Calculations on a neutral Rh vacancy (site 3 of 3) in Sc6Rh5Ge (Immm) (24-atom cell) with HSE06 hybrid DFT yield a density of states N(E) averaged over approximately EF ± 0.4 eV of 0.395 states/eV per atom. Calculations on trigonal C3 Ta5 V1 (P3m1, No. 156) with OFR2 yield a density of states N(E) averaged over approximately EF ± 0.4 eV of 0.331 states/eV per atom. Calculations on monoclinic Hf1 In1 Ru4 Sc2 (C2/m, No. 12) with r2SCAN meta-GGA yield a density of states N(E) averaged over approximately EF ± 0.4 eV of 0.701 states/eV per atom and an alloy formation enthalpy from the R-3m parent compounds Hf3Ru4In and Sc3Ru4In of -22.32 meV per atom. With OFR2, we obtain for lutetium replacing zirconium (Lu_Zr) in rhombohedral C4 Mo1 Ti2 Zr1 (R3m, No. 160) (1 in 4) a density of states N(E) averaged over approximately EF ± 0.4 eV of 0.265 states/eV per atom. With mBEEF, we obtain for orthorhombic Co2 Cu5 Pt2 (Imm2, No. 44) a density of states N(E) averaged over approximately EF ± 0.4 eV of 0.610 states/eV per atom, a near-EF spin polarization of -49.96 % and a maximum local spin moment of 2.045 Bohr magnetons. With r2SCAN meta-GGA, we obtain for trigonal As1 Te2 Y3 (P-3m1, No. 164) a density of states N(E) averaged over approximately EF ± 0.4 eV of 0.476 states/eV per atom. Calculations on a neutral titanium vacancy defect (Vac_Ti) (next to 1 N and 2 O) in tetragonal N4 O1 Ti8 (P-4m2, No. 115) (26-atom cell) with HSE06 hybrid DFT yield a density of states N(E) averaged over approximately EF ± 0.4 eV of 0.414 states/eV per atom. With TM, we obtain for orthorhombic Ge1 In2 S1 Te2 (Fmm2, No. 42) a density of states N(E) averaged over approximately EF ± 0.4 eV of 0.386 states/eV per atom. Calculations on copper replacing silver (Cu_Ag) in hexagonal Ag2 Al3 Sr1 (P6/mmm, No. 191) (1 in 12) with HSEsol yield a density of states N(E) averaged over approximately EF ± 0.4 eV of 0.229 states/eV per atom. Calculations on a neutral iridium vacancy defect (Vac_Ir) (site 3 of 3) in tetragonal Ca2 Ir4 P3 Zn1 (P-4m2, No. 115) (30-atom cell) with HSE06 hybrid DFT yield a density of states N(E) averaged over approximately EF ± 0.4 eV of 0.260 states/eV per atom. Calculations on a neutral sulfur self-interstitial (S_i) in orthorhombic S2 Sc3 Si1 (Immm, No. 71) (30-atom cell) with DFT (PBEsol) yield a density of states N(E) averaged over approximately EF ± 0.4 eV of 0.358 states/eV per atom. Calculations on a neutral rhodium-on-magnesium antisite (Rh_Mg) in tetragonal B1 Mg1 Pt1 Rh2 (P4/mmm, No. 123) (30-atom cell) with SOGGA11 yield a density of states N(E) averaged over approximately EF ± 0.4 eV of 0.748 states/eV per atom. With DFT (PBEsol), we obtain for a neutral cobalt-on-tantalum antisite (Co_Ta) (next to 12 Co, 3 Ta and 1 Ti) in trigonal Co7 Cu1 Ta3 Ti1 (P3m1, No. 156) (36-atom cell) a density of states N(E) averaged over approximately EF ± 0.4 eV of 1.298 states/eV per atom, a near-EF spin polarization of -14.75 %, a total spin magnetic moment of the cell of 10.07 Bohr magnetons and a maximum local spin moment of 0.975 Bohr magnetons. When Mn3Si (Fm-3m) is measured, the ordered moment is 0.19 μB (single crystal, for Mn, single-crystal neutron diffraction). Calculations on Heusler-type Mn3Si with DFT (PBEsol) (remark: doubtful) yield a density of states N(E) averaged over approximately EF ± 0.4 eV of 0.963 states/eV per atom, a near-EF spin polarization of 64.54 % and a maximum local spin moment of 2.206 Bohr magnetons. With BEEF-vdW, we obtain for hexagonal Cu1 In5 Ni6 (P-6m2, No. 187) a density of states N(E) averaged over approximately EF ± 0.4 eV of 0.597 states/eV per atom. With r2SCAN+D3(BJ)-ATM, we obtain for a neutral hafnium-on-copper antisite (Hf_Cu) in hexagonal Cu1 Hf5 Sb3 (P6_3/mcm, No. 193) (36-atom cell) a density of states N(E) averaged over approximately EF ± 0.4 eV of 0.577 states/eV per atom.